Experiment gives unstrained BN (F-43m) a volume of 5.91 Å³/atom (diffraction). According to non-SCC DFTB (tight binding), w-BN [P63mc] (-1% biaxial strain in the (11-20) plane) has an atomic volume of 6.3 Å3/atom.
At the PBE level, FeSrCO₂ [P4/mmm, No. 123] (+1.5% [001] uniaxial strain) shows an electronic density of states near the Fermi level (within about 0.2 eV) of 0.354 states/eV per atom, a degree of spin polarisation around E_F of 0.42 %, a max. atomic spin moment m_s of 2.133 μB, an elastic strain energy of 2.438 meV atom⁻¹ and a uniaxial stress (+ tensile, − compressive) of 4.382 GPa.
At the PBEsol level, Fe₃Mo₃ZrSi₆ [Cmm2, No. 35] (remark: not the ground state) shows an electronic density of states near the Fermi level (within about 0.4 eV) of 0.644 states/eV per atom, a degree of spin polarisation around E_F of -16.51 % and a max. atomic spin moment m_s of 2.092 μB.
As measured, LuAlO3 (perovskite, Pnma) has a density of 8.34 g/cm³ (single crystal). At the PBE level, LuAlO3 [R32] shows a density ρ of 7.458 g/cm3, a mean NN distance of 2.007 Å, an a-axis lattice constant of 5.265 Å, a unit cell dimension c of 13.91 Å and a Lu-site bond length averaged over the 6 nearest neighbours of 2.213 Å.
At the PET-OMAD-S (machine-learned potential) level, ZnMg₄O₅ [I4/m, No. 87] (biaxial ε_∥ = +2%, (001) plane) shows an atomic volume of 9.7 Å3/atom.
At the PBE level, Zn₂PbPSb [P4mm, No. 99] shows an electronic density of states near the Fermi level (within about 0.2 eV) of 0.373 states/eV per atom.
According to vdW-DF-C09, ZrHfS₄ [P4̄m2, No. 115] has an average electron effective mass of 0.48 mₑ.
At the PBEsol level, Sn₃Ge₃Si₂ [P3m1, No. 156] shows a formation energy from the elements of 0.13 eV per atom.
At the rev-vdW-DF2 level, AlAgLi₂ [F4̄3m, No. 216] (constrained to the Li₂AgSn lattice) (remark: without LO-TO splitting) shows a highest-frequency Γ mode without LO–TO splitting of 325 cm-1.
According to PBEsol, NiPdCo [I4mm, No. 107] has a net magnetization of 0.96 Bohr magnetons per atom.
At the GW (G0W0@PBE) level, In2GaAlO6 [P-6m2] shows a calculated E_g of 3.44 eV.
According to LDA, TiSi₇C₈ [P3m1, No. 156] (biaxial ε_∥ = -3%, (0001) plane) has an a-axis lattice constant of 2.991 Å, a unit cell dimension c of 20.55 Å, a density ρ of 3.552 g/cm3, a mean NN distance of 1.849 Å, a shortest center-to-vertex distance in the Ti coordination polyhedron of 1.942 Å and a maximum first-shell bond length around titanium of 2.041 Å.